{"compound": "B2 PtAl", "method": "GGA-PBEsol", "mean atomic volume [A^3/atom]": 14}
{"compound": "Ga6PNSb4", "space_group": "C222", "method": "MACE-MPA-0 (machine-learned potential)", "mean atomic volume [A^3/atom]": 25}
{"compound": "SrCdSi", "space_group": "P6₃/mmc, No. 194", "method": "optPBE-vdW", "mean atomic volume [A^3/atom]": 27}
{"compound": "Ta₅NbC₄", "space_group": "P4/m, No. 83", "system": "at 6 gigapascals", "method": "CHGNet 0.3.0 (machine-learned potential)", "mean atomic volume [A^3/atom]": 12}
{"compound": "AlB2P3", "space_group": "P3m1", "method": "PET-OMat-S (machine-learned potential)", "mean atomic volume [A^3/atom]": 14}
{"compound": "Ba₂TeO", "space_group": "P4/mmm, No. 123", "method": "OFR2", "mean atomic volume [A^3/atom]": 34, "experiment": "Ba2TeO (P4/nmm): volume = 31.49 Å³/atom (200 K, diffraction)"}
{"compound": "LuWN₃", "space_group": "P2₁/m, No. 11", "method": "LDA", "mean atomic volume [A^3/atom]": 14}
{"compound": "Ba₄PoTe₃", "space_group": "Pm3̄m, No. 221", "method": "rMS-RPBEl", "mean atomic volume [A^3/atom]": 46}